DFT results

| crystal | symmetry | system | method | remark | result | lab value |
|---|---|---|---|---|---|---|
| C₁₃H₉BrN₂O₂S | No. 14 | - | HSE06+D3 | - | theoretical smallest direct gap 2.836 eV | - |
| AsBa₂BiZn | No. 11 | ε_biax = -3% in the (010) plane | HSE06 | - | theoretical band gap 0.74 eV | - |
| MoNb₂S₈Ta | No. 25 | - | HSE06+D3(BJ) | - | density of states within about 0.4 eV of the Fermi level 0.370 states/eV per atom | - |
| cubic lanthanum titanium trioxide | - | - | r²SCAN | - | volume 12.2 Å³ per atom | volume = 12.05 Å³/atom (diffraction) |
| MgO₂Sn | No. 59 | - | r²SCAN | - | volume 14.5 Å³ per atom | - |
| C₆H₁₀O₆ | No. 5 | at 4 GPa | r2SCAN+D3(BJ) | - | hole mass (harmonic mean over directions) 2.101 m_e | - |
| CdCuNaS₂ | No. 156 | - | r2SCAN+rVV10 | doubtful | hole mass (harmonic mean over directions) 0.335 m_e | - |
| SiF₄ (silicon(IV) fluoride) | No. 15 | - | rev-vdW-DF2 | - | energy of formation -3.16 eV per atom | - |
| AlSbSe | No. 11 | in the AlAsSe lattice | M11-L | - | mean electron mass 0.64 electron masses | - |
| Ag3AuS2 | R32 | - | r²SCAN | - | energy of formation -0.12 eV per atom | - |
| HfNa₂O₆Ta | No. 123 | - | PBEsol | - | lowest optical phonon at the zone centre (negative if imaginary) -90.10 cm⁻¹ | - |
| Fe₇Ni₂Rh | No. 156 | - | PBEsol | doubtful | density of states within about 0.2 eV of the Fermi level 1.238 states/eV per atom; spin polarisation near the Fermi level -12.22 %; largest spin moment on one atom 2.450 μB | - |
| AlC₂Fe₆Sn | No. 225 | - | PBEsol | - | elastic constant C44 129.4 GPa; largest spin moment on one atom 0.180 μB; Poisson's ratio (Hill average) 0.256; longitudinal speed of sound in a polycrystal 7.591 km/s; transverse speed of sound in a polycrystal 4.344 km/s; elastic Debye temperature 657.5 K | - |
| AlMnPt₂ | No. 65 | +3% (010) biaxial strain, out-of-plane dimension fixed | rVV10 | not the ground state | mean in-plane stress, positive in tension 9.075 GPa | - |
| Fe₇W₆ | No. 166 | - | LDA | - | density of states within about 0.4 eV of the Fermi level 1.244 states/eV per atom; spin polarisation near the Fermi level -8.36 %; largest spin moment on one atom 0.668 μB | - |
| Pd₄V₅W₃ | No. 107 | I4mm configuration, 67% heteroatomic pairs | TASK | - | density of states within about 0.4 eV of the Fermi level 0.709 states/eV per atom | - |
| O₈Pb₂Zr₃ | No. 12 | - | r²SCAN | - | mean distance from the Pb site to its 6 nearest neighbours 2.659 Å | - |
| Co5Ni2Si2Ge2 | P3m1 | - | r²SCAN | - | net moment 0.34 μB per atom | - |
| BGa₂In₂N₅ | No. 160 | - | GFN1-xTB (tight binding) | - | volume 13.1 Å³ per atom | - |
| Te₄Zr₅ | No. 87 | +1% axial strain in the [100] direction | r²SCAN | - | lattice constant c 3.874 Å; density 6.989 g/cm³; mean distance to the nearest neighbour 2.954 Å; shortest distance from Te to its first shell of neighbours 2.935 Å; longest distance from Te to its first shell of neighbours 3.097 Å; mean transverse strain -0.337 % | unstrained Te4Zr5 (I4/m): a = 10.766, c = 3.842 Å (293 K, diffraction) |
| N₄S₃SeSr₁₀ | No. 1 | ε_biax = -3% in the (010) plane | rev-vdW-DF2 | - | mean electron mass 0.28 electron masses | - |
| C₂CaGeO₆ | No. 148 | - | r²SCAN | - | hole mass (harmonic mean over directions) 2.534 m_e; median energy of the optical transitions 8.010 eV | - |
| HfPt₂S₈Sn | No. 10 | ε_biax = +1% in the (001) plane | TM | - | density of states within about 0.4 eV of the Fermi level 0.208 states/eV per atom | - |
| Na3CrH6 | C2/m | - | PBEsol | - | theoretical band gap 1.79 eV | - |